Computed values

HgLaSi in I4₁md
functional: PET-OMAD-S (machine-learned potential)
atomic volume: 23.9 Å³/atom

ZrVW4 in F-43m
functional: DFT (PBEsol)
lowest zone-center optical phonon frequency (negative if imaginary): 115.8 cm^-1
total EPC strength λ: 0.361
conduction-electron mean free path at room temperature: 6.718 nm

AuNi₂ZnN in P4/mmm, constrained to the MgNi₂AuN lattice
functional: r²SCAN+rVV10
magnetization M: 0.00 μ_B/atom

In4P3As in P-43m
functional: DFT-LDA
computed minimum direct band gap: 0.217 eV

w-AlN
functional: HSE06 hybrid DFT
computed minimum direct band gap: 5.623 eV
lab value: band gap = 6.3 eV (hexagonal)

Ni₃Se₄O₂ in R3
functional: DFT-LDA
atomic volume: 15.7 Å³/atom

Mn2AlIn3 in Fmmm
functional: PET-OMat-S (machine-learned potential)
atomic volume: 19.7 Å³/atom

CdS in R3m
functional: r2SCAN meta-GGA
lowest zone-center optical phonon frequency (negative if imaginary): 29.56 cm^-1
orientationally averaged electronic relative permittivity ε_r,∞: 5.420
orientationally averaged refractive index in the long-wavelength limit: 2.328
lab value: CdS (hexagonal, 6mm, P63mc): refractive index = 2.48 (at 630 nm, uniaxial); CdS (wurtzite, P63mc): electronic permittivity = 5.32 (298 K)

IrLiO₂ in R-3m
functional: r2SCAN meta-GGA
electron effective mass: 1.05 m_0

TiLi₂F₆ in P-31m
functional: r2SCAN meta-GGA
atomic volume: 10.0 Å³/atom
lab value: TiLi2F6 (P42/mnm): volume = 10.64 Å³/atom (diffraction)

VSnSSe3 in Cm
functional: r²SCAN+rVV10
magnetization M: 0.17 μ_B/atom

Hf₃CN₂ in I4/mmm
functional: SevenNet-l3i5 (machine-learned potential)
elastic constant C44: 125.3 GPa
Poisson's ratio (Voigt–Reuss–Hill average): 0.271
longitudinal sound speed in the polycrystalline material: 5.802 km/s
isotropic aggregate V_S: 3.252 km/s
elastic Debye temperature θ_D: 470.6 K

HgCd₄S₄Se in R3m
functional: PET-MAD-S 1.6 (machine-learned potential)
Voigt–Reuss–Hill shear modulus: 14.23 GPa
aggregate Young's modulus Y (VRH): 39.42 GPa
elastic constant C11: 81.65 GPa
elastic constant C12: 47.15 GPa
elastic constant C13: 42.92 GPa
elastic constant C33: 86.13 GPa

NbRhPtPd in I-4m2
functional: HSE06 hybrid DFT
average DOS within approximately ±0.2 eV of the Fermi level: 0.440 states/eV per atom
average band velocity magnitude at E_F: 5.257 10⁵ m/s

ordered Cd₀.₇₅Hg₀.₂₅Se in P-43m
functional: Stillinger-Weber (force field)
mixing energy relative to CdSe and HgSe in the F-43m structure: 0.082 meV atom⁻¹

Pd₂Si in I4/mmm
functional: HSE06 hybrid DFT
average DOS within approximately ±0.4 eV of the Fermi level: 0.377 states/eV per atom
frequency of the highest optical mode at Γ in the computed cell: 347.7 cm^-1

Sn₈CoMn₃ in P422
functional: BEEF-vdW
remark: doubtful
formation energy: 0.03 eV/atom

ZrNiF₆ in R-3
functional: r2SCAN meta-GGA
formation energy: -3.35 eV/atom

Ta3Pt in Pm-3n
functional: EAM (force field)
incompressibility: 177 GPa

Sc5Al2N7 in R-3m, +1% biaxial strain in the (0001) plane
functional: HSE06 hybrid DFT
computed E_g: 1.31 eV

Zr2Zn2GaSn in P-6m2
functional: PET-OMAD-S (machine-learned potential)
elastic constant C44: 77.73 GPa
Poisson's ratio (Voigt–Reuss–Hill average): 0.264
longitudinal sound speed in the polycrystalline material: 4.920 km/s
isotropic aggregate V_S: 2.785 km/s
elastic Debye temperature θ_D: 352.4 K

cubic Al₃Ti, (001) biaxial strain, ε = +1%
functional: r2SCAN meta-GGA
average DOS within approximately ±0.2 eV of the Fermi level: 0.560 states/eV per atom
average band velocity magnitude at E_F: 5.347 10⁵ m/s
strain energy per atom: 2.307 meV atom⁻¹
direction-averaged in-plane stress σ_ip (positive for tension): 2.295 GPa

CuCo₃NbTa in R3m
functional: HSE12s
lowest zone-center optical phonon frequency (negative if imaginary): 97.71 cm^-1

Ga₂AgAu₂ in P-3m1
functional: DFT (PBEsol)
remark: without LO-TO splitting
highest-frequency Γ mode without LO–TO splitting: 181 cm^-1

GaInCu₂S₄ in I-4, +1.5% [110] uniaxial strain
functional: r2SCAN meta-GGA
lowest zone-center optical phonon frequency (negative if imaginary): 74.43 cm^-1

Ni2AuCd in P4/mmm, +1% uniaxial strain along [100], other dimensions held
functional: HSEsol+SOC
computed E_g: 0.00 eV

Al₅MoTi₂ in Pmmm
functional: DFT (PBEsol)
lowest zone-center optical phonon frequency (negative if imaginary): 156.2 cm^-1

IrNaS₂ in R-3m
functional: HSE06 hybrid DFT
electron effective mass: 0.37 m_0

AlZr₃C₂N₂ in P3m1
functional: r2SCAN meta-GGA
formation energy: -1.06 eV/atom

KTlAu4Nb2S8 in Pm
functional: DFT (PBEsol)
computed E_g: 1.24 eV

RbAgH2Cl4 in I222
functional: DFT (PBEsol)
remark: doubtful
harmonic average of the effective mass of holes over crystal directions: 3.158 m_0

Zn₂HgMgS₄ in P3m1
functional: GLLB-SC
electron effective mass: 0.20 m_0